First-principles data

Compound & Symmetry & Case & Method & Remark & net spin moment [μB per atom] & measured \\
\hline
Co$_{3}$Pd$_{3}$In$_{2}$Sb$_{2}$ & Pmm2, orthorhombic & - & r2SCAN & - & 0.3 & - \\
ZrFe$_{6}$Ge$_{6}$ & P6/mmm, hexagonal & shear strain of +4.5% between the [1$\bar{1}$00] and [11$\bar{2}$0] directions & LDA & - & 0.6 & - \\
HfWTi$_{2}$O$_{8}$ & Imm2, orthorhombic & - & WC & - & 0.2 & - \\
AgP$_{2}$VSe$_{6}$ & C2, monoclinic & - & LDA & - & 0.2 & saturation moment per atom = 0.15 μB (isothermal magnetization) \\
NiPd & P$\bar{3}$m1, trigonal & -2.25% [1$\bar{1}$00] uniaxial strain & LDA & - & 0.5 & - \\
Mn$_{2}$SSe & P4mm, tetragonal & - & HSE06 & - & 0.0 & - \\
CrVO4-type PVO$_{4}$ & Cmcm, orthorhombic & - & PW91 & not the ground state & 0.3 & - \\
Mn$_{5}$Cr$_{6}$VO$_{16}$ & P1, triclinic & - & PBE+U & - & 0.2 & - \\
Ba$_{2}$PbOsO$_{6}$ & Fm$\bar{3}$m, cubic & P = 3 GPa & HSE03 & - & 0.2 & - \\
GeFe$_{2}$O$_{4}$ & Fd$\bar{3}$m, cubic & under biaxial strain of -1.2% in the (110) plane & r2SCAN & - & 1.1 & - \\
CoBr2 & - & sheet & PBEsol & - & 1.0 & - \\
KLaCrO$_{3}$ & C2, monoclinic & - & BLYP & - & 0.0 & - \\
Co$_{5}$Cu$_{3}$ & P$\bar{6}$m2, hexagonal & under biaxial strain of -1.2% in the (0001) plane & PBE & - & 1.0 & - \\
Mn$_{3}$Ru$_{3}$Ge$_{2}$ & Amm2, orthorhombic & - & PBEsol & - & 0.9 & - \\
D03 Mn$_{3}$Ga & Fm$\bar{3}$m, cubic & in the unit cell of Ru$_{3}$Ga & vdW-DF-C09 & - & 1.6 & Mn3Ga (cubic D0_3, Fm-3m): saturation moment per atom = 0.133 μB (film, 300 K, on V-buffered MgO, possible atomic disorder) \\
vanadium dioxide(R) & - & - & TPSS & - & 0.3 & - \\
NiPt & R-3m & on the lattice of NiCu & AM05 & - & 0.3 & unstrained NiPt (disordered, Fm-3m): saturation moment per atom = 0.25 μB (disordered, vibrating sample magnetometer) \\
Sr2TiRuO6 & I4/m & - & r2SCAN & - & 0.2 & - \\
Mn5CoSiAs3 & Cmc21, orthorhombic & - & PBE & - & 1.1 & - \\
Fe2Pt3Pd3 & P4mm & - & PBE & - & 1.1 & - \\
CaMn4O8 & R-3m & -0.5% biaxial strain in the (0001) plane & PW91 & - & 0.8 & - \\
MgMnTe$_{2}$ & P$\bar{4}$m2, tetragonal & -1.2% [001] uniaxial strain & r²SCANh & - & 0.0 & - \\
Sr$_{2}$MnFeO$_{6}$ & P4/mmm, tetragonal & - & r²SCAN+rVV10 & - & 0.7 & - \\
CrWFe$_{2}$Ga$_{4}$Ge$_{4}$ & I$\bar{4}$2m, tetragonal & - & LDA & - & 0.4 & - \\